Simulation summary

compound & space group & system & method & calculated band gap [eV] & expt. \\
\hline
ordered Ta$_{0.5}$Nb$_{0.5}$As$_2$ & Cm & -3% uniaxial strain along [001] & HSE06 & 0.0 & - \\
gallium carbide Ga$_4$C$_3$ & R$\bar{3}$m & +1.6% biaxial strain in the (0001) plane & PBEsol & 0.3 & - \\
ordered Hg$_{0.375}$Zn$_{0.625}$S$_{0.625}$Se$_{0.375}$ & P3m1 & +1.2% biaxial strain in the (0001) plane & SCAN0 & 1.6 & - \\
ordered Zr$_{0.5}$Ti$_{0.5}$Zn$_2$ & F$\bar{4}$3m & - & PBEsol+DMFT & 0.0 & - \\
alpha-PtO$_2$ & P$\bar{3}$m1 & - & LDA & 1.2 & PtO2 (P-3m1): band gap = 1.8 eV (nanostructure, quoted from Jin et al.) \\
ordered MgS$_{0.5}$Se$_{0.5}$ & R$\bar{3}$m & -0.5% biaxial strain in the (0001) plane & HSE06 & 2.9 & - \\
3R-MoSe$_2$ & - & +2.4% biaxial strain in the (0001) plane, other dimensions held & DD-RSH-CAM & 1.1 & MoSe2 (3-layer polytype, R3m): optical gap = 1.51 eV (nanostructure, 2 layers, photoluminescence) \\
Si$_7$C & Amm2 & -3% biaxial strain in the (010) plane, other dimensions held & MS0 & 0.0 & - \\
BiSeBr & P2$_1$/m & - & evGW0@r2SCAN & 2.3 & BiSeBr (Pnma): optical gap = 1.5 eV (light polarised E parallel to c) \\
TaN & I41md & - & AK13 & 0.8 & TaN (ε, hexagonal B35): band gap = 0 eV (a metal, no gap) \\
InPSSe3 & P1 & - & PBEsol & 1.5 & - \\
Fe-Cd compound FeCd$_2$ & Cmcm & - & PBEsol+SOC & 0.0 & - \\
ordered Mg$_{0.25}$Zn$_{0.75}$Se$_{0.5}$Te$_{0.5}$ & C2 & - & PBEsol & 1.4 & - \\
Rb2MgSiTe4 & I-42m & - & HSE06 & 2.3 & - \\
Al$_2$GaAs$_2$Sb & I$\bar{4}$m2 & at 3 GPa & TASK & 2.0 & - \\
AlGeTe3 & P-31m & - & optPBE-vdW & 0.8 & - \\